Simulation summary

## argutite (GeO2), +0.8% uniaxial strain along [110]
DFT (r2SCAN) results
average transverse strain: -0.088 %

## Y2PtCu (Fm-3m)
DFT (r2SCAN) results
remark: without LO-TO splitting
highest-frequency Γ mode without LO–TO splitting: 178 1/cm

## In5Al2Sb7 (R3m)
DFT (PBEsol) results
VRH shear modulus G: 22.47 GPa
aggregate Young's modulus Y (VRH): 57.82 GPa
elastic modulus C11: 78.99 GPa
elastic modulus C12: 30.57 GPa
elastic modulus C13: 25.58 GPa
elastic modulus C33: 84.53 GPa

## MnCu (P4/mmm)
LAK results
electronic DOS in a window of about ±0.4 eV centered on the Fermi energy: 0.354 states/eV per atom
maximum atom-resolved spin moment: 3.892 μB

## LiHg2BSe4 (I-4), +3% biaxial strain in the (001) plane, other dimensions held
optB88-vdW results
computed E_g (direct): 0.489 eV

## TaP (R3m)
WC results
electronic DOS in a window of about ±0.2 eV centered on the Fermi energy: 0.502 states/eV per atom
mean Fermi speed: 3.755 10⁵ m/s

## ZnO (#156)
DFT (PBEsol) results
computed electronic band gap: 0.6 eV
experiment: ZnO (phase not stated): band gap 3.37 eV (bulk literature value)

## Ga2Cu2YMg (#164)
PET-OMat-S (machine-learned potential) results
bulk modulus: 77 GPa

## tetragonal YC2 (I4/mmm), -1% biaxial strain in the (001) plane
SOGGA results
V/N: 13 A^3/atom
experiment: unstrained YC2 (I4/mmm): volume 13.95 Å³/atom (diffraction)

## MnCoSe2 (P-4m2)
SCAN+rVV10 results
remark: doubtful
V/N: 22 A^3/atom

## ordered PbS0.5Se0.5 (#115)
hybrid DFT (HSE06) results
computed E_g (direct): 1.150 eV
experiment: PbS0.5Se0.5 (alloy, Fm-3m): band gap 0.33 eV (300 K)

## Li3UO4 (I4/mmm), +3% uniaxial strain along [100], other dimensions held
DFT (PBEsol) results
magnetic moment per atom: 0.1 Bohr magnetons per atom

## Ga2CuCaSi (#44)
mBEEF results
computed electronic band gap: 0.0 eV

## hexagonal La2O3, +3% uniaxial strain along [11-20]
DFT (r2SCAN) results
computed electronic band gap: 4.1 eV
experiment: unstrained La2O3 (P-3m1): band gap 5.34 eV (optical spectra)

## RbClF (#139)
mBEEF results
V/N: 26 A^3/atom

## Ti3GeTe8 (#3)
optB86b-vdW results
electronic DOS in a window of about ±0.4 eV centered on the Fermi energy: 0.646 states/eV per atom

## stannite-type InCuZn2S4
r²SCAN+D3(BJ)-ATM results
remark: doubtful
static dielectric constant κ: 9

## Ba3Ga2O6 (I4/mmm)
DFT (PBEsol) results
formation energy from the elements: -2.4 eV per atom

## TiScP2 (#141)
DFT (PBEsol) results
elastic modulus C33: 301.7 GPa
elastic modulus C44: 51.98 GPa
isotropic Poisson ratio (VRH): 0.242
v_L (polycrystal): 7.619 km/s
transverse wave speed c_T in a polycrystalline solid: 4.448 km/s
elastic-constant Debye temperature T_D: 578.2 K

## PtNiCa2N (#123)
PET-OMat-S (machine-learned potential) results
VRH shear modulus G: 44.59 GPa
aggregate Young's modulus Y (VRH): 113.9 GPa
elastic modulus C11: 136.1 GPa
elastic modulus C12: 34.70 GPa
elastic modulus C13: 46.38 GPa
elastic modulus C33: 287.6 GPa

## ordered GeS1.5Te0.5 (#6)
r²SCAN+D3(BJ) results
lowest ω_opt(Γ) (< 0 if imaginary): 77.52 1/cm

## TiPd2 (I4/mmm)
SOGGA11 results
remark: without LO-TO splitting
highest-frequency Γ mode without LO–TO splitting: 195 1/cm

## LuLaC2 (R-3m)
DFT-LDA results
remark: doubtful
mean Fermi speed: 2.839 10⁵ m/s

## InSbSSe2 (#156), +4.5% shear strain between [11-20] and [1-100]
DFT-LDA results
lowest ω_opt(Γ) (< 0 if imaginary): 37.59 1/cm

## ZrS2 (#166)
rVV10 results
computed E_g (direct): 1.448 eV

## NbTiLa2Ge2 (#115), -1% biaxial strain in the (001) plane
HISS results
remark: without LO-TO splitting
highest-frequency Γ mode without LO–TO splitting: 286 1/cm

## NbTiHfN3 (#107)
DFT (r2SCAN) results
unit-cell parameter a: 3.108 Å
lattice parameter c: 13.37 Å
crystal density: 9.290 g cm⁻³
avg. NN distance r_NN: 2.141 Å

## Sr4O3F2 (C2/m)
PET-OMAD-S (machine-learned potential) results
VRH shear modulus G: 31.43 GPa
aggregate Young's modulus Y (VRH): 81.23 GPa
isotropic Poisson ratio (VRH): 0.292
v_L (polycrystal): 4.967 km/s
transverse wave speed c_T in a polycrystalline solid: 2.692 km/s
elastic-constant Debye temperature T_D: 337.7 K

## AlGaInP3 (#8)
DFT (PBEsol) results
static dielectric constant κ: 12

## WCo2Ni (I4/mmm)
DFT (PBEsol) results
V/N: 11 A^3/atom

## Al2BPAs2 (#156)
DFT (PBEsol) results
lowest ω_opt(Γ) (< 0 if imaginary): 60.91 1/cm

## CaAu4P2 (R-3m)
DFT (r2SCAN) results
remark: without LO-TO splitting
highest-frequency Γ mode without LO–TO splitting: 226 1/cm